C9H7ClN2O2 (P-1): theory against experiment

Volume: experiment: 11.33 Å³/atom (295 K, diffraction) | calculated: r2SCAN+rVV10 10.57 Å³/atom